Simulation summary

We ran r²SCAN on YPo [Fm-3m, no. 225] and found that its lattice parameter along the a axis is 6.337 Å, its crystallographic density Dx is 7.776 g/cm3, its avg. NN distance rNN is 3.168 Å and its average distance between Po and its 6 nearest neighbours is 3.168 Å. In experiments on it, a = 6.251 Å (X-ray diffraction).
When VZr2Se6 [R-3, no. 148] is calculated with r²SCAN+D3(BJ), the lattice parameter along the a axis is 6.368 Å, the c is 18.26 Å, the crystallographic density Dx is 5.494 g/cm3, the avg. NN distance rNN is 2.584 Å and the avg. interlayer spacing is 6.087 Å.
We ran r²SCAN on germanium at the boron position in SrB2C2 [I4/mcm, no. 140] (1 out of 16) and found that its lattice parameter along the a axis is 5.463 Å, its c is 8.197 Å, its mean dopant–neighbour distance over the 3 closest atoms is 1.820 Å and its change in average atomic volume is 3.216 %.
We ran r²SCAN+D3(BJ) on Bi substituting for Sn in Hf2ZrSnSe8 [P3m1] (1 in 4) and found that its lattice parameter along the a axis is 3.793 Å, its c is 24.85 Å, its mean dopant–neighbour distance over the 6 closest atoms is 2.814 Å and its change in average atomic volume is 0.681 %.
When nickel at the cobalt position (next to 12 Co) in ZnCo3 [P-6m2, no. 187] (8.33% Ni-doped) is calculated with r²SCAN, the lattice parameter along the a axis is 2.518 Å, the c is 8.232 Å, the mean dopant–neighbour distance over the 12 closest atoms is 2.481 Å and the change in average atomic volume is -0.369 %.
We ran r²SCAN on barium at the strontium position in alpha-Ta2SrO6 (1 out of 4) and found that its lattice parameter along the a axis is 11.01 Å, its b is 7.680 Å, its c is 5.709 Å, its mean dopant–neighbour distance over the 8 closest atoms is 2.707 Å and its change in average atomic volume is 1.753 %.
We ran r²SCAN on copper at the lead position in TiPbLa2O6 [R3, no. 146] (1 out of 4) and found that its lattice parameter along the a axis is 5.866 Å, its c is 15.17 Å, its mean dopant–neighbour distance over the 3 closest atoms is 1.906 Å and its change in average atomic volume is -2.857 %.
When Ga substituting for Si (5-fold site) in Sr2Pt4NiSi3 [P-4m2] (1 in 12) is calculated with r²SCAN, the lattice parameter along the a axis is 4.292 Å, the c is 9.907 Å, the mean dopant–neighbour distance over the 5 closest atoms is 2.601 Å and the change in average atomic volume is 0.634 %.
We ran r²SCAN on MoB [I41/amd] and found that its lattice parameter along the a axis is 3.115 Å, its c is 16.97 Å, its crystallographic density Dx is 8.613 g/cm3, its avg. NN distance rNN is 2.090 Å and its shortest interatomic distance d_min is 1.868 Å. In the lab, MoB (I41/amd) shows a = 3.12, c = 17 Å (Bg) and a density of 8.65 g/cm³ (α).
When platinum at the cobalt position in full-Heusler AlCo2Mn (1 out of 16) is calculated with GGA-PBEsol, the lattice parameter along the a axis is 5.661 Å, the mean dopant–neighbour distance over the 8 closest atoms is 2.525 Å and the change in average atomic volume is 1.956 %.
When copper at the boron position in hexagonal Mg3BN3 (1 out of 6) is calculated with HSE, the lattice parameter along the a axis is 3.542 Å, the c is 16.21 Å, the mean dopant–neighbour distance over the 2 closest atoms is 1.729 Å and the change in average atomic volume is 1.657 %.
When a nanosheet of AgNb2F12 is calculated with r²SCAN, the lattice parameter along the a axis is 5.092 Å, the b is 5.510 Å and the vertical height h between the lowest and highest atoms is 7.774 Å.